## MoNb2S8Ta (Pmm2, orthorhombic)
rev-vdW-DF2 results
volume: 19 Å³/atom

## NbPb2S5Se (P3m1, trigonal)
rev-vdW-DF2 results
volume: 23 Å³/atom

## LiScSeTe (R3m, rhombohedral)
HSE06 results
volume: 29 Å³/atom

## Al5TiZn2 (C2/m, monoclinic), (010) biaxial strain, ε = -1%
HSEsol results
volume: 16 Å³/atom

## GeMnVW (F-43m, cubic)
r²SCAN results
remark: not the ground state; doubtful
volume: 13 Å³/atom

## AlIrLiNb (P-42m, tetragonal), (100) biaxial strain, ε = +0.8%
r²SCAN results
volume: 15 Å³/atom

## MgS5Sr4 (I4/mmm, tetragonal)
r²SCAN results
volume: 26 Å³/atom

## titanium monosulfide (P-6m2, hexagonal)
PBEsol results
volume: 14 Å³/atom
lab value: TiS (R-3m): volume = 14.86 Å³/atom (diffraction)

## Rb2LaYTe4 (P2/m)
vdW-DF-cx results
volume: 38 Å³/atom

## Cu2KNaS2 (Cm, monoclinic)
r²SCAN results
volume: 20 Å³/atom

## Se4V2Zr (Cm, monoclinic)
MACE-MPA-0 (machine-learned potential) results
volume: 21 Å³/atom

## Mg2Pt3Sc2 (R-3m, rhombohedral), (0001) biaxial strain, ε = +3%
PBEsol results
volume: 19 Å³/atom

## IrCoNi2Al4 (I4mm)
PET-OMat-S (machine-learned potential) results
volume: 12 Å³/atom

## FeMo (Pm-3m)
r²SCAN results
volume: 14 Å³/atom

## Hf3Ni3Ge2Si (P-62m), +3.6% biaxial strain in the (10-10) plane
PBEsol results
volume: 15 Å³/atom

## AgCdNaSSe (P3m1, trigonal), +3% strain applied along the [1-100] axis
CHGNet 0.3.0 (machine-learned potential) results
volume: 24 Å³/atom